{"compound": "A7 P", "space_group": "R3̄m", "method": "DFT (LDA)", "volume [A^3/atom]": 15, "experimental value": "P (Cmce): volume = 19.03 Å³/atom (293 K, diffraction)"}
{"compound": "Hg2STe", "space_group": "P3m1", "method": "Stillinger-Weber (force field)", "volume [A^3/atom]": 29}